DFT results

r²SCAN gives Cs2CuP (space group Cmcm) (temperature: 300) a share of the heat-carrying phonons' scattering that is by four-phonon collisions at 300 K by the Boltzmann equation in r2SCAN of 16 % and a free path beyond which half of the heat is carried at 300 K by the Boltzmann equation in r2SCAN of 5.3 nm.
isotropic Eliashberg theory in PBEsol gives BaPtIn2 (space group Cmcm) a superconducting temperature by isotropic Eliashberg theory of 0.0 K.
r²SCAN+rVV10 gives tungsten sulfoselenide (space group P-3m1) a hole mass in the lightest direction of 0.67 mₑ, a hole mass in the heaviest direction of 1.57 mₑ, a density-of-states mass of the holes of 0.84 mₑ, a holes' distance to the next band at their edge of 1.13 eV, a holes' least distance to the next band, among the states near their edge of 0.54 eV and a distance from the holes' edge to the other spin's of 0.00 eV.
Measurements on RbGeTaS5 (P-1) find a band gap of 1.92 eV (triclinic). r²SCAN+rVV10 predicts that RbGeTaS5 (space group P-1) has a theoretical band gap of 1.19 eV.
HSE gives TaNS2F6 (space group R-3) a theoretical least direct gap of 3.73 eV and a density of 3.15 g/cm³.
r²SCAN predicts that Li18Cu12P13 (space group R3) has a net moment of 0.00 μB/atom.
r²SCAN predicts that TiNbC2 (space group P63/mmc) has an energy above competing phases of 65 meV/atom and a states at Fermi level of 0.49 per eV per atom.
Measurements on SrZnO2 (Pnma) find a volume of 13.90 Å³/atom (diffraction). HSE predicts that strontium zinc oxide (space group I-42d) has a volume of 14.5 Å³/atom.
r²SCAN+rVV10 gives KBaBi (space group P63/mmc) a volume of 40.0 Å³/atom.
PBEsol, Reuss's bound at 300 K predicts that CuS (space group F-43m) has a Reuss bulk modulus at 300 K by PBEsol of 94.9 GPa.
r²SCAN predicts that Mg2Ru2SiB (space group F222) has a net moment of 0.00 μB/atom.
HSE06+D3 gives AgHgNO3 (space group Imm2) a net moment of 0.00 μB/atom.
r²SCAN+rVV10, averaged at 300 K gives CsAg3Se2 (space group C2/m) a mean hole mass of 0.67 mₑ.
r²SCAN+rVV10 gives K2TiSe2S (space group C2/c) an energy of formation of -1.49 eV/atom.
GGA-PBEsol predicts that K2Cd2SnAs (space group P4mm) has a phonon-limited resistivity at 300 K of 29.5 μΩ cm.
r²SCAN+rVV10 predicts that nickel dioxide (space group R-3m) has an energy of formation of -0.93 eV/atom.